Relaxed structures from a DFT study of Cr on C's site in C (Fd-3m)

They can include metastable forms, forms that only their symmetry keeps from distorting, and reference structures, such as a clean host or a free molecule. Many lattices were held, and may come from another functional.

A supercell with the defect (63 C and 1 Cr atoms, charge -1, net moment 1 μB), relaxed in r2SCAN:
64
Lattice="0 0 7.1222 0 -7.1222 0 7.1222 0 0" pbc="T T T"
Cr 0.445 -6.677 0.445
C 4.006 -6.677 0.445
C 2.258 -4.868 0.427
C 0.445 -3.116 0.445
C 4.006 -3.116 0.445
C 5.754 -1.364 0.427
C 5.754 -4.868 0.464
C 2.258 -1.364 0.464
C 3.121 -5.788 1.335
C 1.334 -4.006 1.331
C 4.875 -3.986 1.33
C 3.137 -2.245 1.33
C 6.678 -2.226 1.331
C 4.891 -0.444 1.335
C 6.544 -5.659 1.464
C 1.469 -0.573 1.464
C 0.43 -4.876 2.247
C 4.001 -4.895 2.227
C 2.226 -3.121 2.225
C 5.787 -3.111 2.225
C 0.46 -1.356 2.247
C 4.012 -1.337 2.227
C 2.258 -6.695 2.254
C 5.754 -6.659 2.254
C 1.334 -5.791 3.116
C 4.875 -5.792 3.136
C 3.113 -4.008 3.114
C 6.683 -3.99 3.132
C 1.329 -2.242 3.132
C 4.9 -2.224 3.114
C 3.137 -0.44 3.136
C 6.678 -0.441 3.116
C 0.445 -6.677 4.006
C 4.006 -6.677 4.006
C 2.226 -4.897 4.002
C 5.787 -4.897 4.011
C 0.445 -3.116 4.006
C 4.006 -3.116 4.006
C 2.226 -1.335 4.011
C 5.787 -1.335 4.002
C 3.137 -5.792 4.877
C 6.678 -5.791 4.896
C 1.329 -3.99 4.88
C 4.9 -4.008 4.899
C 3.113 -2.224 4.899
C 6.683 -2.242 4.88
C 1.334 -0.441 4.896
C 4.875 -0.44 4.877
C 2.258 -6.659 5.758
C 5.754 -6.695 5.758
C 0.46 -4.876 5.766
C 4.012 -4.895 5.786
C 2.226 -3.111 5.787
C 5.787 -3.121 5.787
C 0.43 -1.356 5.766
C 4.001 -1.337 5.786
C 1.469 -5.659 6.549
C 6.544 -0.573 6.549
C 4.891 -5.788 6.678
C 3.137 -3.986 6.682
C 6.678 -4.006 6.681
C 1.334 -2.226 6.681
C 4.875 -2.245 6.682
C 3.121 -0.444 6.678

A supercell with the defect (215 C and 1 Cr atoms, charge -1, net moment 1 μB), relaxed in r2SCAN:
216
Lattice="0 0 10.6834 0 -10.6834 0 10.6834 0 0" pbc="T T T"
Cr 0.447 -10.235 0.449
C 4.012 -10.238 0.445
C 7.562 -10.238 0.445
C 5.787 -8.455 0.445
C 2.265 -8.425 0.427
C 0.445 -6.677 0.445
C 4.022 -6.662 0.442
C 7.551 -6.661 0.448
C 2.227 -4.897 0.445
C 5.787 -4.897 0.445
C 9.347 -4.897 0.445
C 0.445 -3.116 0.445
C 4.023 -3.132 0.448
C 7.552 -3.132 0.442
C 9.309 -1.368 0.427
C 5.787 -1.338 0.445
C 9.307 -8.424 0.464
C 2.266 -1.37 0.464
C 3.127 -9.349 1.335
C 6.673 -9.346 1.337
C 1.335 -7.565 1.332
C 4.9 -7.563 1.336
C 8.426 -7.538 1.334
C 3.119 -5.784 1.336
C 6.67 -5.78 1.335
C 10.237 -5.785 1.337
C 1.337 -4.008 1.337
C 4.904 -4.014 1.335
C 8.454 -4.009 1.336
C 3.148 -2.255 1.334
C 6.674 -2.23 1.336
C 10.238 -2.229 1.331
C 4.9 -0.447 1.337
C 8.446 -0.444 1.335
C 10.098 -9.215 1.468
C 1.474 -0.578 1.466
C 5.787 -10.238 2.228
C 4.01 -8.458 2.225
C 7.554 -8.451 2.232
C 2.225 -6.677 2.224
C 5.785 -6.674 2.228
C 9.342 -6.667 2.23
C 0.445 -4.897 2.227
C 4.008 -4.898 2.227
C 7.565 -4.895 2.227
C 2.232 -3.126 2.23
C 5.789 -3.119 2.228
C 9.348 -3.117 2.224
C 0.46 -1.361 2.25
C 4.02 -1.342 2.232
C 7.564 -1.335 2.225
C 2.265 -10.257 2.258
C 9.307 -10.219 2.259
C 0.428 -8.432 2.251
C 1.335 -9.352 3.119
C 4.9 -9.347 3.12
C 8.426 -9.349 3.145
C 3.115 -7.569 3.115
C 6.671 -7.564 3.12
C 10.24 -7.543 3.141
C 1.336 -5.785 3.119
C 4.896 -5.787 3.117
C 8.455 -5.782 3.119
C 3.119 -4.01 3.119
C 6.678 -4.006 3.117
C 10.238 -4.008 3.118
C 1.333 -2.25 3.14
C 4.902 -2.229 3.12
C 8.458 -2.224 3.115
C 3.148 -0.443 3.145
C 6.673 -0.446 3.121
C 10.238 -0.441 3.119
C 0.445 -10.238 4.006
C 4.022 -10.241 4.022
C 7.551 -10.235 4.022
C 2.225 -8.459 4.007
C 5.785 -8.456 4.009
C 9.342 -8.453 4.016
C 0.443 -6.665 4.019
C 4.006 -6.678 4.006
C 7.566 -6.675 4.008
C 2.227 -4.898 4.008
C 5.787 -4.897 4.007
C 9.347 -4.895 4.008
C 0.448 -3.129 4.018
C 4.008 -3.118 4.008
C 7.568 -3.116 4.006
C 2.232 -1.34 4.016
C 5.789 -1.338 4.009
C 9.348 -1.334 4.007
C 3.119 -9.348 4.899
C 6.67 -9.348 4.904
C 10.237 -9.347 4.898
C 1.336 -7.565 4.899
C 4.896 -7.566 4.896
C 8.455 -7.564 4.901
C 3.116 -5.787 4.896
C 6.676 -5.786 4.897
C 10.238 -5.781 4.902
C 1.335 -4.012 4.902
C 4.897 -4.007 4.897
C 8.457 -4.006 4.896
C 3.118 -2.228 4.901
C 6.678 -2.227 4.896
C 10.238 -2.228 4.898
C 1.337 -0.446 4.898
C 4.903 -0.445 4.904
C 8.454 -0.445 4.899
C 2.227 -10.238 5.787
C 5.787 -10.238 5.787
C 9.347 -10.238 5.787
C 0.445 -8.457 5.787
C 4.008 -8.456 5.785
C 7.565 -8.456 5.788
C 2.227 -6.675 5.785
C 5.787 -6.676 5.787
C 9.347 -6.675 5.788
C 0.445 -4.897 5.787
C 4.007 -4.897 5.787
C 7.567 -4.897 5.787
C 2.227 -3.118 5.788
C 5.787 -3.117 5.787
C 9.347 -3.118 5.785
C 0.445 -1.337 5.787
C 4.008 -1.337 5.788
C 7.566 -1.337 5.785
C 1.337 -9.347 6.676
C 4.904 -9.348 6.67
C 8.454 -9.348 6.675
C 3.119 -7.565 6.673
C 6.678 -7.566 6.677
C 10.238 -7.565 6.675
C 1.335 -5.781 6.672
C 4.897 -5.786 6.676
C 8.457 -5.787 6.678
C 3.116 -4.006 6.678
C 6.677 -4.007 6.677
C 10.239 -4.012 6.672
C 1.336 -2.228 6.675
C 4.896 -2.227 6.677
C 8.455 -2.228 6.673
C 3.119 -0.445 6.674
C 6.67 -0.445 6.67
C 10.237 -0.446 6.676
C 0.445 -10.238 7.567
C 4.023 -10.235 7.551
C 7.552 -10.241 7.552
C 2.232 -8.453 7.557
C 5.789 -8.456 7.564
C 9.348 -8.459 7.567
C 0.448 -6.665 7.555
C 4.008 -6.676 7.566
C 7.568 -6.678 7.568
C 2.227 -4.895 7.565
C 5.787 -4.897 7.566
C 9.347 -4.898 7.565
C 0.443 -3.128 7.555
C 4.006 -3.116 7.568
C 7.566 -3.118 7.566
C 2.226 -1.334 7.567
C 5.785 -1.338 7.564
C 9.342 -1.34 7.558
C 3.148 -9.35 8.429
C 1.333 -7.543 8.434
C 10.241 -2.249 8.434
C 8.426 -0.443 8.429
C 10.238 -9.352 8.455
C 6.674 -9.347 8.453
C 4.902 -7.564 8.454
C 8.458 -7.569 8.459
C 3.118 -5.783 8.455
C 6.678 -5.787 8.457
C 10.238 -5.785 8.455
C 1.336 -4.008 8.455
C 4.896 -4.006 8.457
C 8.455 -4.01 8.455
C 3.115 -2.224 8.459
C 6.672 -2.229 8.454
C 1.336 -0.441 8.455
C 4.9 -0.446 8.453
C 9.309 -10.257 9.315
C 2.266 -10.22 9.314
C 5.787 -10.238 9.345
C 4.02 -8.452 9.342
C 7.564 -8.458 9.348
C 0.46 -8.433 9.323
C 2.232 -6.667 9.343
C 5.789 -6.674 9.346
C 9.348 -6.677 9.349
C 0.445 -4.897 9.347
C 4.008 -4.895 9.346
C 7.566 -4.898 9.346
C 2.226 -3.117 9.349
C 5.785 -3.119 9.346
C 9.342 -3.126 9.343
C 0.43 -1.36 9.323
C 4.01 -1.336 9.348
C 7.554 -1.342 9.342
C 1.474 -9.217 10.105
C 10.101 -0.574 10.109
C 4.9 -9.346 10.236
C 8.446 -9.348 10.239
C 6.673 -7.563 10.238
C 10.238 -7.565 10.242
C 3.148 -7.539 10.24
C 1.337 -5.785 10.237
C 4.903 -5.779 10.238
C 8.454 -5.784 10.238
C 3.119 -4.009 10.238
C 6.67 -4.013 10.238
C 10.237 -4.008 10.237
C 8.426 -2.254 10.24
C 1.336 -2.229 10.242
C 4.9 -2.23 10.238
C 3.127 -0.445 10.239
C 6.673 -0.447 10.236

A supercell with the defect (63 C and 1 Cr atoms, charge -1, net moment 1 μB), relaxed in HSE06 with r2SCAN's correction to the forces for the k-mesh:
64
Lattice="0 0 7.0868 0 -7.0868 0 7.0868 0 0" pbc="T T T"
Cr 0.444 -6.645 0.442
C 3.987 -6.645 0.442
C 2.244 -4.845 0.426
C 0.444 -3.101 0.442
C 3.987 -3.101 0.442
C 5.73 -1.358 0.426
C 5.73 -4.845 0.459
C 2.244 -1.358 0.459
C 3.101 -5.759 1.328
C 1.326 -3.984 1.328
C 4.852 -3.966 1.324
C 3.119 -2.233 1.324
C 6.645 -2.215 1.328
C 4.87 -0.44 1.328
C 6.51 -5.624 1.463
C 1.461 -0.575 1.463
C 2.244 -6.661 2.242
C 5.73 -6.628 2.242
C 3.983 -4.873 2.214
C 0.427 -4.845 2.242
C 2.216 -3.106 2.214
C 5.758 -3.097 2.214
C 0.46 -1.358 2.242
C 3.992 -1.33 2.214
C 1.326 -5.759 3.103
C 4.852 -5.762 3.121
C 3.097 -3.988 3.099
C 6.648 -3.966 3.121
C 1.323 -2.233 3.121
C 4.874 -2.212 3.099
C 3.119 -0.437 3.121
C 6.645 -0.44 3.103
C 0.444 -6.645 3.985
C 3.987 -6.645 3.985
C 2.216 -4.873 3.981
C 5.758 -4.873 3.99
C 0.444 -3.101 3.985
C 3.987 -3.101 3.985
C 2.216 -1.33 3.99
C 5.758 -1.33 3.981
C 3.119 -5.762 4.854
C 6.645 -5.759 4.871
C 1.323 -3.966 4.854
C 4.874 -3.988 4.875
C 3.097 -2.212 4.875
C 6.648 -2.233 4.854
C 1.326 -0.44 4.871
C 4.852 -0.437 4.854
C 5.73 -6.661 5.729
C 2.244 -6.628 5.729
C 0.46 -4.845 5.729
C 0.427 -1.358 5.729
C 3.992 -4.873 5.757
C 2.216 -3.097 5.757
C 5.758 -3.106 5.757
C 3.983 -1.33 5.757
C 1.461 -5.624 6.512
C 6.51 -0.575 6.512
C 4.87 -5.759 6.646
C 3.119 -3.966 6.65
C 6.645 -3.984 6.646
C 1.326 -2.215 6.646
C 4.852 -2.233 6.65
C 3.101 -0.44 6.646

A supercell with the defect (63 C and 1 Cr atoms, charge -1, net moment 1 μB), relaxed in PBEsol with r2SCAN's correction to the forces for the k-mesh:
64
Lattice="0 0 7.1099 0 -7.1099 0 7.1099 0 0" pbc="T T T"
Cr 0.445 -6.666 0.444
C 4 -6.666 0.444
C 2.25 -4.861 0.429
C 0.445 -3.111 0.444
C 4 -3.111 0.444
C 5.75 -1.361 0.429
C 5.75 -4.861 0.458
C 2.25 -1.361 0.458
C 3.111 -5.778 1.332
C 1.33 -3.997 1.332
C 4.868 -3.98 1.329
C 3.129 -2.24 1.329
C 6.666 -2.223 1.332
C 4.886 -0.442 1.332
C 6.534 -5.645 1.465
C 1.463 -0.574 1.465
C 2.25 -6.681 2.248
C 5.75 -6.652 2.248
C 0.431 -4.861 2.248
C 3.996 -4.888 2.221
C 2.223 -3.116 2.221
C 5.777 -3.107 2.221
C 0.459 -1.361 2.248
C 4.005 -1.334 2.221
C 1.33 -5.778 3.113
C 4.868 -5.781 3.13
C 3.108 -4.001 3.109
C 6.669 -3.98 3.13
C 1.328 -2.24 3.13
C 4.889 -2.219 3.109
C 3.129 -0.439 3.13
C 6.666 -0.442 3.113
C 0.445 -6.666 3.998
C 4 -6.666 3.998
C 2.223 -4.888 3.994
C 5.777 -4.888 4.003
C 0.445 -3.111 3.998
C 4 -3.111 3.998
C 2.223 -1.334 4.003
C 5.777 -1.334 3.994
C 3.129 -5.781 4.87
C 6.666 -5.778 4.887
C 1.328 -3.98 4.87
C 4.889 -4.001 4.891
C 3.108 -2.219 4.891
C 6.669 -2.24 4.87
C 1.33 -0.442 4.887
C 4.868 -0.439 4.87
C 2.25 -6.652 5.749
C 5.75 -6.681 5.749
C 0.459 -4.861 5.749
C 0.431 -1.361 5.749
C 4.005 -4.888 5.776
C 2.223 -3.107 5.776
C 5.777 -3.116 5.776
C 3.996 -1.334 5.776
C 1.463 -5.645 6.536
C 6.534 -0.574 6.536
C 4.886 -5.778 6.668
C 3.129 -3.98 6.671
C 6.666 -3.997 6.668
C 1.33 -2.223 6.668
C 4.868 -2.24 6.671
C 3.111 -0.442 6.668
